Calculated properties

compound	space group	system	theory	result	lab value
trigonal RbAgSiF6	P312, trigonal	-	PBEsol	lattice parameter a 5.750 Å; unit-cell parameter c 5.402 Å; crystal density 3.601 g/cm^3; mean distance to the closest neighbouring atom 1.913 Å	-
tetragonal WFeIr2	P4/mmm, tetragonal	-	r²SCAN	Debye temperature from elastic constants 470.8 K	-
Fe3Ni2	P-3m1	-	LDA	net magnetization 1.19 μB/atom	Fe0.6Ni0.4 (alloy, Fm-3m): saturation moment per atom 1.673 μB (5 K, SQUID magnetometry)
hexagonal Ti4NiGaN2	P-6m2, hexagonal	uniaxial [1-100] strain of -1.5%, laterally clamped	r²SCAN	density of states within about 0.2 eV of the Fermi energy 0.659 states/eV per atom; strain-induced change in total energy 2.753 meV per atom; uniaxial stress (tension positive) -4.760 GPa	-